PET-OMat-S (machine-learned potential) run on Fe6CoMn2Ni3 in P4mm finished: bulk elastic modulus = 157 GPa
PET-OMat-S (machine-learned potential) run on Ag2CdSnSe3Te in Amm2 finished: bulk elastic modulus = 39 GPa
SevenNet-0 (machine-learned potential) run on In8As7Sb in P-4m2 finished: bulk elastic modulus = 40 GPa
GGA-PBEsol run on CrCu3 in I4/mmm finished: bulk elastic modulus = 151 GPa
MACE-MPA-0 (machine-learned potential) run on In5AlSb3As3 in P3m1 finished: bulk elastic modulus = 46 GPa
r2SCAN meta-GGA run on MnWP2 in P63/mmc (remark: doubtful) finished: bulk elastic modulus = 156 GPa
MACE-MPA-0 (machine-learned potential) run on Mn2In3 in P4/m (remark: not the ground state) finished: bulk elastic modulus = 56 GPa
EAM (force field) run on Fe6Co2PdNi in P4mm (remark: doubtful: it relaxed to a cell whose proportions differ from the given one's by over 8%) finished: bulk elastic modulus = 170 GPa
PET-OMat-S (machine-learned potential) run on CaMnAs in P4/nmm, P = 4.5 GPa finished: bulk elastic modulus = 87 GPa
MACE-MPA-0 (machine-learned potential) run on PuSb in Fm-3m finished: bulk elastic modulus = 48 GPa; vs experimental value: bulk modulus = 68 GPa
GGA-PBEsol run on Sr2GeO2S2 in C2/m, at the lattice parameters of Sr2SnO2S2 finished: bulk elastic modulus = 46 GPa
GGA-PBEsol run on Zn3NbAu4 in P4/mmm finished: bulk elastic modulus = 156 GPa
PET-OMat-S (machine-learned potential) run on EuB6 in Pm-3m finished: bulk elastic modulus = 147 GPa; vs experimental value: bulk modulus = 157 GPa (single crystal, 298 K, X-ray compression)
vdW-DF3-opt1 run on Hf2Pt2GaBi in P-4m2 finished: bulk elastic modulus = 143 GPa
MACE-MPA-0 (machine-learned potential) run on Lu2TaNbN4O2 in Pm finished: bulk elastic modulus = 150 GPa
PET-OMat-S (machine-learned potential) run on Ba4AgP in P2/m finished: bulk elastic modulus = 11 GPa